Computed values

## IrAl3(111) surface (Pm-3m), 11.1 Å thick film
revPBE results
remark: doubtful: it includes the strain energy of another functional's geometry
surface energy: 0.83 J/m²

## RuNi (C2/m)
DFT-PBEsol results
density of states within about 0.2 eV of the Fermi level: 1.119 states/eV per atom
mean Fermi velocity: 3.381 10⁵ m/s

## Mg2SnSiN4 (I-4), neutral nitrogen interstitial (N_i), 32-atom cell, μi = μi(pure element)
PW91 results
remark: doubtful: it includes the strain energy of another functional's geometry
formation energy: 3.84 eV

## PtCu2Al2(001) surface (C2/m), 13.4 Å thick film
DFT-PBEsol results
remark: doubtful: it includes the strain energy of another functional's geometry
surface energy: 1.65 J/m²

## CoCuAl2 (P4/mmm), neutral antisite copper on the cobalt sublattice (Cu_Co), 32-atom cell, μi = μi(pure element)
DFT (LDA) results
remark: doubtful: it includes the strain energy of another functional's geometry
formation energy: 0.69 eV

## trigonal Se (P3121)
SevenNet-l3i5+D3(BJ) (machine-learned potential) results
remark: doubtful: it relaxed to a cell whose proportions differ from the given one's by over 8%
volume: 25.3 Å³ per atom
experiment: volume 27.26 Å³/atom (diffraction)

## TaMoS4 (P-6m2), -1% biaxial strain in the (0001) plane
DFT (LDA) results
remark: doubtful
density of states within about 0.4 eV of the Fermi level: 0.330 states/eV per atom

## PbSiC2 (R3m)
DFT-PBEsol results
lattice constant a: 3.388 Å
lattice constant c: 16.87 Å
density: 7.702 g/cm³
mean distance to the nearest neighbour: 1.969 Å
shortest distance between two atoms: 1.837 Å

## dinickel boride (Ni2B) (I4/mcm), copper incorporated on the nickel sublattice (Cu_Ni), 1 out of 16
DFT-PBEsol results
lattice constant a: 4.930 Å
lattice constant c: 4.213 Å
mean distance from the doped site to its 15 nearest neighbours: 2.458 Å
change in volume per atom: 0.520 %

## Li2TaNbO6(010) surface (Amm2), 9.8 Å thick film
HSE06@PBE results
electron affinity: 3.67 eV

## TaWS4 (P-6m2), neutral sulfur monovacancy (V_S) (next to 3 Ta), periodic cell with 24 atoms
DFT (LDA) results
density of states within about 0.4 eV of the Fermi level: 0.253 states/eV per atom

## KCu4S3 (P4/mmm)
LAK results
density of states within about 0.4 eV of the Fermi level: 0.508 states/eV per atom

## ZnGeBr6 (R3)
PET-MAD-S 1.6+D3(BJ) (machine-learned potential) results
shear modulus (Hill average): 10.23 GPa
Young's modulus (Hill average): 26.00 GPa
elastic constant C11: 51.90 GPa
elastic constant C12: 20.61 GPa
elastic constant C13: 3.65 GPa
elastic constant C33: 26.65 GPa

## In2GaAsSb2(11-20) surface (P3m1), 4.4 Å thick film
DFT-PBE results
electron affinity: 3.71 eV

## CoNiSi2(100) surface (Pmn21), 9.4 Å thick film
PET-OMat-S (machine-learned potential) results
surface energy: 1.91 J/m²

## WReO6 (P4/mmm), neutral tungsten monovacancy (V_W), 32-atom cell, μi = μi(pure element)
DFT-PBE results
formation energy: 14.94 eV